{"compound": "ramsdellite TiO2", "space_group": "Pnma", "system": "at 20 GPa", "method": "HISS", "volume [Å³/atom]": 8.6, "observed": "TiO2 (Pnma) at ambient pressure: volume = 11.43 Å³/atom (diffraction)"}